Simulation summary

According to PET-MAD-S 1.6 (machine-learned potential), AlInGa₂As₃Sb (Amm2) (biaxially strained by +4.5% in the (001) plane) (remark: without LO-TO splitting) has a top optical phonon of 303 cm-1.
At the HSE06+D3(BJ) level, VSe2 (P63/mmc) (on the lattice of VS2) (remark: without LO-TO splitting) shows a top optical phonon of 418 cm-1.
At the r²SCAN level, CsRb₂Ir₃O₆ (Cm) (remark: without LO-TO splitting) shows a top optical phonon of 579 cm-1.
According to r²SCAN, HfNi2Si2 (I4/mmm) (at 5 GPa) (remark: without LO-TO splitting) has a top optical phonon of 539 cm-1.
At the PET-OMat-S+D3(BJ) (machine-learned potential) level, InGa₅Sb₅As (P3m1) (remark: without LO-TO splitting) shows a top optical phonon of 244 cm-1.
According to PBEsol, Ba₃Sr₃As₄P₂ (P6̄2m) (remark: without LO-TO splitting) has a top optical phonon of 367 cm-1.
At the PBEsol level, BaGe₂O₅ (barium digermanate) (C2/c) (remark: without LO-TO splitting) shows a top optical phonon of 793 cm-1.
According to PBEsol, double perovskite strontium aluminum tantalate (Fm3̄m) (remark: without LO-TO splitting) has a top optical phonon of 858 cm-1.
At the PBEsol level, TaRh₂ (Cmcm) (remark: without LO-TO splitting) shows a top optical phonon of 228 cm-1.
At the PBEsol level, LiZnPO₄ (lithium zinc orthophosphate) (I4̄) (+1% strain along [100], no Poisson relaxation) (remark: without LO-TO splitting) shows a top optical phonon of 999 cm-1.
At the PET-OMAD-S (machine-learned potential) level, Bi2Ti4O11 (C2/m) (-1% uniaxial strain along [010]) (remark: without LO-TO splitting) shows a top optical phonon of 862 cm-1.
At the HSE06 level, wolframite-type GaTaO4 (P2/c) (remark: without LO-TO splitting) shows a top optical phonon of 851 cm-1.
According to r²SCAN, Ag₂ZnPbS₄ (I4̄) (biaxially strained by -1% in the (001) plane) (remark: without LO-TO splitting) has a top optical phonon of 298 cm-1.
According to HSE06+D3(BJ), Sn₃SeS₅ (R3) (-1.5% strain applied along the [112̄0] axis) (remark: without LO-TO splitting) has a top optical phonon of 351 cm-1.
At the PBEsol level, SC16 gallium monoarsenide (remark: without LO-TO splitting) shows a top optical phonon of 248 cm-1. Experimentally, GaAs (F-43m) has a highest zone-centre phonon of 268.2 cm⁻¹ (far-infrared ellipsometry).
According to HSE06+D3(BJ), La4Sb2S3 (P-3m1) (remark: without LO-TO splitting) has a top optical phonon of 246 cm-1.
According to PBEsol, infinite-layer SrCuO2 (P4/mmm) (+1.5% uniaxial strain along [100]) (remark: without LO-TO splitting) has a top optical phonon of 535 cm-1. In the lab, unstrained SrCuO2 (Cmcm) shows a highest zone-centre phonon of 580 cm⁻¹ (single crystal, polarized far-infrared reflectivity fit).
At the MACE-MPA-0 (machine-learned potential) level, BaNi₃Li₂ (P6/mmm) (remark: without LO-TO splitting) shows a top optical phonon of 377 cm-1.
According to PET-OMat-S (machine-learned potential), Cu₅Sn (C2/m) (fixed Pt₅Sn cell) (remark: doubtful: it relaxed to a cell whose proportions differ from the given one's by over 8%; without LO-TO splitting) has a top optical phonon of 140 cm-1.
According to SevenNet-l3i5 (machine-learned potential), Cs4OCl2 (I4/mmm) (remark: without LO-TO splitting) has a top optical phonon of 139 cm-1.
At the SevenNet-0 (machine-learned potential) level, BaRhAs₂ (R3̄m) (remark: doubtful: it relaxed to a cell whose proportions differ from the given one's by over 8%; without LO-TO splitting) shows a top optical phonon of 154 cm-1.
According to r²SCAN, HfMo₅Ga₂ (P4̄m2) (remark: without LO-TO splitting) has a top optical phonon of 283 cm-1.
According to r²SCAN, NbVAg₈ (Cmmm) (remark: without LO-TO splitting) has a top optical phonon of 196 cm-1.
At the HSE06 level, RuCu2Ag (F-43m) (remark: without LO-TO splitting) shows a top optical phonon of 202 cm-1.